Computed values

## Pb7S4Se3 (R-3m), ordered, space group R-3m, 43% unlike pairs
PET-OMat-S (machine-learned potential) results
E_form: -0.6 eV per atom

## Tl5Sb4Bi (Cm)
GGA-PBEsol results
average volume per atom: 37 Å^3/atom

## Pt
r²SCAN results
DOS near E_F (about ±0.2 eV): 1.748 states/eV per atom
average electron speed at the Fermi level: 4.362 10⁵ m/s
polarization-averaged intraband plasma energy: 8.800 eV
direction-averaged resistivity scaling figure of merit (ρ_0λ): 3.610 10⁻¹⁶ Ω m²
experimental value: plasma energy 5.15 eV (fcc, optical)

## EuLuCl6 (P-6)
GGA-PBEsol results
magnetic moment per atom: 0.8 μB per atom

## MgHgZn2O4 (P3m1)
MACE-MPA-0 (machine-learned potential) results
bulk modulus B_0: 103 GPa

## BaSrHf2O6 (Amm2)
GGA-PBEsol results
E_form: -3.3 eV per atom

## KGaCl2Br2 (C2/m)
HSE06@PBE results
theoretical E_g (direct): 2.814 eV

## wurtzite ZnS (P63mc)
PBE+D3(BJ) results
average volume per atom: 20 Å^3/atom
experimental value: volume 19.81 Å³/atom (diffraction)